Computed values

sarcopside-type Ni3(PO4)2 (space group P21/c) was studied in r2SCAN+U, where its volume per atom equals 11 Å³/atom. Experimentally, Ni3(PO4)2 (P21/c) has a volume of 10.65 Å³/atom (diffraction).
Within r²SCAN, BaCuSb (space group P63/mmc) is found to have a volume per atom of 29 Å³/atom.
palladium(II) chloride (space group C2/m) was studied in r²SCAN, where its volume per atom equals 25 Å³/atom. Experimentally, PdCl2 (Pnnm) has a volume of 23.33 Å³/atom (diffraction).
Within r²SCAN, Be3 N5 Re1 Zn1 (space group Cc) is found to have a volume per atom of 9 Å³/atom.